Computed values

Compound & Space group & Case & expt. & Method & Volume per atom [A^3/atom] \\
\hline
rhombohedral InGaNAs & R3m & - & - & DFT-PBEsol & 19 \\
γ′-Ni₃Al & Pm3̄m & at 4 GPa & - & PET-OMat-S (machine-learned potential) & 11 \\
trigonal BAlPSb & P3m1 & - & - & MACE-MPA-0 (machine-learned potential) & 18 \\
Co & Im-3m & - & Co (Fm-3m): volume 11.13 Å³/atom (diffraction) & DFT (LDA) & 10 \\
tetragonal ordered Ge₀.₁₂₅Si₀.₈₇₅ & P4̄m2 & - & - & GFN1-xTB (tight binding) & 22 \\
TiMoCN & P3m1 & - & - & SevenNet-l3i5 (machine-learned potential) & 10 \\
tetragonal WGe₂ & I4/mmm & - & - & DFT-PBEsol & 15 \\
cubic TiGe₂TaO₆ & Fm3̄m & at 8 GPa & - & DFT-PBEsol & 12 \\
trigonal Pt₂In₃ & P3̄m1 & - & - & DFT-PBEsol & 20 \\
monoclinic ordered Zn₀.₇₅Hg₀.₂₅S₀.₅Se₀.₅ & Cm & - & - & Stillinger-Weber (force field) & 23 \\
delafossite AgCoO2 & R-3m & - & - & PET-MAD-S 1.6 (machine-learned potential) & 10 \\
Ruddlesden-Popper Sr₂HfO₄ & I4/mmm & - & - & optB88-vdW & 15 \\
Ba2TiSnO6 & Pmm2 & - & - & MACE-MPA-0 (machine-learned potential) & 14 \\
trigonal ordered WS₀.₅Te₁.₅ & P3̄m1 & - & - & rev-vdW-DF2 & 23 \\
HgTeWO6 & P-421m & - & - & rev-vdW-DF2 & 14 \\
nitratine (NaNO3) & R-3c & +1.5% biaxial strain in the (0001) plane & unstrained NaNO3 (R-3c): volume 12.50 Å³/atom (diffraction) & PET-OMAD-S (machine-learned potential) & 13 \\